Computed values

We ran PET-OMat-S (machine-learned potential) on hexagonal AcCl3 in P6_3/m and found that its cell volume per atom is 29.7 Å^3/atom. When it is measured, the volume is 28.74 Å³/atom (diffraction). When monoclinic HfWN2 in C2/m is calculated with PW91, the D(E) averaged from about 0.4 eV below to about 0.4 eV above EF is 0.324 states/eV per atom. When tetragonal HfSn3O6 in P4/mmm (under 4 GPa) is calculated with HSE06@PBE, the calculated Eg is 2.81 eV. When trigonal Ga3SbAs2 in P3m1 is calculated with WC+SOC, the calculated Eg is 0.00 eV. When monoclinic ordered Mg0.25Cd0.5Zn0.25O in Cm (uniaxial [100] strain of -2.25%) is calculated with DFT-r2SCAN, the calculated Eg is 0.88 eV. When Nb3AsP2 in Cc is calculated with DFT (LDA), the ΔEf is -1.00 eV atom⁻¹. When monoclinic In4GaAlN6 in Cm (uniaxial [100] strain of -2.4%) is calculated with DFT-PBEsol, the conduction-band effective mass is 0.08 m_0. When orthorhombic Fe2CoPtNi4 in Pmm2 is calculated with MACE-MPA-0 (machine-learned potential) (remark: without LO-TO splitting), the highest phonon wavenumber at q = 0 (without LO–TO splitting) is 249 cm⁻¹. We ran PW91 on Heusler YCu2In in Fm-3m (remark: doubtful: it includes the strain energy of another functional's geometry) and found that its ΔEf is -0.32 eV atom⁻¹. We ran GFN1-xTB (tight binding) on a two-dimensional crystal of ordered W0.5Mo0.5Se2 (+1.5% uniaxial strain along the shortest lattice vector) and found that its hole eff. mass (directional harmonic avg.) is 0.950 m_0, its strain energy Es is 1.941 meV/atom and its uniaxial stress as force per unit width (positive for tension) is 1.275 N/m. When tetragonal Cr2CN in P4/mmm is calculated with DFT-PBE, the net magnetization is 0.00 μB/atom. We ran DFT-r2SCAN on monoclinic ordered PtPdGe0.5Si1.5 in Pm (under 5 GPa) and found that its cell volume per atom is 14.9 Å^3/atom. We ran DFT-PBE on orthorhombic ZrTi2MoSi8 in C222 and found that its cell volume per atom is 14.6 Å^3/atom. When monoclinic LiCrO2 in C2/m is calculated with DFT-PBEsol, the hole eff. mass (directional harmonic avg.) is 2.191 m_0 and the maximum local spin moment is 2.231 μB. Measurements on LiCrO2 (R-3m) find an ordered moment of 2.68 μB (for Cr, neutron diffraction). We ran DFT-PBE on cubic Ca3NSb in Pm-3m and found that its cell volume per atom is 23.2 Å^3/atom. Experiment gives Ca3NSb (Pm-3m) a volume of 22.87 Å³/atom (diffraction). When tetragonal KScHf2O6 in P4/mmm is calculated with DFT-PBEsol, the calculated smallest direct gap is 2.123 eV.